Simulation summary

Task: estimate the PET-OMAD-S (machine-learned potential) result for Ag3Sn (Pm-3m).
Answer: modulus of rigidity (Hill average) 22.99 GPa, Hill-averaged Young's modulus 64.45 GPa, C11 131.4 GPa, C12 98.08 GPa, C44 28.50 GPa and Poisson's ratio (Hill) 0.402
In the lab, Ag3Sn (Pmmn) shows a Young's modulus of 78.9 GPa (nanoindentation).

Task: estimate the RPBE result for ZnSnTe2 (R-3m) (pressure: 3 GPa).
Answer: V/N 27 A^3/atom

Task: estimate the DFT-LDA result for tin selenide (SnSe) (P42/mmc).
Answer: density of states within about 0.2 eV of the Fermi energy 0.525 states/eV per atom and avg. Fermi velocity vF 5.909 10⁵ m/s

Task: estimate the r2SCAN meta-GGA result for Mg2ScGa3O8 (Cm).
Answer: average electron effective mass 0.32 m_e

Task: estimate the DFT (PBE) result for SiC (Imm2) (-1.5% biaxial strain in the (001) plane).
Answer: E(ε) − E(0) 6.031 meV per atom and direction-averaged in-plane stress σip (positive for tension) -5.920 GPa

Q: What does DFT-LDA give for Ti4CaSrBa2O12 (I4/mmm) (ε_biax = -1% in the (110) plane)?
A: The direction-averaged in-plane stress σip (positive for tension) is -4.065 GPa.

Task: estimate the DFT (PBE) result for Bi3AlIn2 (P3m1).
Answer: ρ 6.513 g/cm^3, ⟨dNN⟩ 2.867 Å, cell length a 4.735 Å, lattice constant c 11.60 Å and mean Bi-site bond distance (CN = 4) 2.901 Å

Task: estimate the GW (G0W0 from PBE) result for galena (lead sulfide).
Answer: computed direct band gap 0.609 eV
Experiment gives it a smallest direct gap of 0.41 eV (rocksalt, 300 K).

Q: What does SevenNet-0 (machine-learned potential) give for LuYSi2O7 (C2)?
A: The minimum optical phonon frequency ω_min at the Γ point (imaginary modes negative) is 97.79 1/cm.

Q: What does PBE+D3(BJ) give for AlB5N6 (R32)?
A: The hole conductivity effective mass (directional harmonic mean) is 1.001 m_e.

Q: What does DFT (PBEsol) give for CdFe2O4 (I41/amd) (-2% biaxial strain in the (001) plane)?
A: The cell length a is 5.905 Å, the lattice constant c is 9.171 Å, the ρ is 5.984 g/cm^3, the ⟨dNN⟩ is 1.999 Å, the d_min(Fe–first shell) is 1.974 Å and the maximum distance from Fe to its first-shell neighbors is 2.085 Å.
When unstrained CdFe2O4 (spinel, Fd-3m) is measured, the density is 5.76 g/cm³ (X-ray density).

Q: What does SCAN give for Al6NP3Sb2 (P3m1) (pressure: 3 GPa)?
A: The density of states within about 0.4 eV of the Fermi energy is 0.088 states/eV per atom.

Q: What does DFT (PBEsol) give for V2LiNaO6 (C2/c) (ε_biax = -2% in the (001) plane)?
A: The maximum distance from V to its first-shell neighbors is 1.793 Å and the out-of-plane strain normal to (001) is 0.955 %.

Q: What does HSE06 hybrid DFT give for lithium metaplumbate (Li2PbO3) (C2/c)?
A: The computed direct band gap is 2.458 eV.

Q: What does DFT (PBEsol) give for In2GeGa2Te5 (R3m) (ε_biax = -0.5% in the (0001) plane)?
A: The cell length a is 4.219 Å, the lattice constant c is 51.59 Å, the ρ is 6.763 g/cm^3, the ⟨dNN⟩ is 2.957 Å, the d_min(Te–first shell) is 2.878 Å and the maximum distance from Te to its first-shell neighbors is 3.083 Å.

Q: What does DFT (PBEsol) give for B1 cadmium sulfide?
A: The ρ is 6.117 g/cm^3, the ⟨dNN⟩ is 2.697 Å, the cell length a is 5.393 Å and the mean S-site bond distance (CN = 6) is 2.697 Å.
Experimentally, it has a = 5.464 Å (powder). Experimentally, CdS (wurtzite, P63mc) has a density of 4.83 g/cm³.

Task: estimate the optB88-vdW result for HgPtSeTe (P4/mmm) (lattice parameters set to PtPbSeTe values).
Answer: density of states within about 0.2 eV of the Fermi energy 0.617 states/eV per atom and avg. Fermi velocity vF 7.487 10⁵ m/s

Task: estimate the DFT (PBE) result for VTaN2 (P-6) (uniaxial strain ε = -1.5% along [1-100]).
Answer: cell length a 5.035 Å, lattice constant c 5.653 Å, ρ 10.32 g/cm^3, ⟨dNN⟩ 2.010 Å, d_min(V–first shell) 1.916 Å and maximum distance from V to its first-shell neighbors 2.094 Å

Task: estimate the SevenNet-0 (machine-learned potential) result for Zn4Mg4S5Se3 (R3m) (ε_biax = -2% in the (0001) plane).
Answer: V/N 22 A^3/atom

Task: estimate the r2SCAN meta-GGA result for SbBiN2O (Cc) ([010]–[001] shear strain: +3.6%).
Answer: computed bandgap energy 0.5 eV

Task: estimate the r2SCAN meta-GGA result for Zn2CdMg2O5 (R3m) (+3% strain along the [0001] axis, no transverse cell relaxation).
Answer: average electron effective mass 0.26 m_e

Q: What does PBE+D3 give for K3HI2 (P4/mmm)?
A: The V/N is 43 A^3/atom.

Task: estimate the PET-OMat-S (machine-learned potential) result for Cd2Co (Fddd).
Answer: formation enthalpy 0.2 eV atom⁻¹

Task: estimate the PET-OMat-S (machine-learned potential) result for nickel monosilicide (NiSi) (Pmmn) (ε_biax = +0.75% in the (001) plane).
Answer: minimum optical phonon frequency ω_min at the Γ point (imaginary modes negative) 179.8 1/cm